Simulation summary

Compound & Space group & System & observed & Method & Result \\
\hline
orthorhombic MoFe2B4 & Immm, orthorhombic & - & volume = 8.47 Å³/atom (diffraction) & r2SCAN & mean atomic volume 8 A^3/atom \\
monoclinic RbCoCrF6 & C2/m, monoclinic & - & - & derived from the RPA on the spins' coupling (on r²SCAN+U's orbitals) & EFM − E_AFM for the lowest antiparallel configuration (RPA) 6 meV per magnetic atom \\
monoclinic C6H6O8N4 & P21/c, monoclinic & - & - & r²SCAN+rVV10 & magnetic moment 0.0 Bohr magnetons per atom \\
tetragonal Li2SrSnSe4 & I-42m, tetragonal & - & - & r2SCAN & r2SCAN electronic dielectric constant 5.39 \\
SrPdSb & Pnma & - & - & derived from ABINIT (r²SCAN) and from the RPA on formation and cohesion (on r²SCAN's orbitals) & absolute difference between the RPA and DFT formation energies 0.028 eV/atom \\
cubic Ca3LaH8 & Pm-3m, cubic & (111)-oriented surface & - & r2SCAN & surface formation energy 0.5 J m⁻² \\
monoclinic Na2S4O6·2H2O & C2, monoclinic & (11-1)-oriented surface & - & r²SCAN+rVV10 & surface formation energy 0.3 J m⁻² \\
Mn3Fe26 & R3m & - & - & r2SCAN & formation enthalpy 0.1 eV/atom \\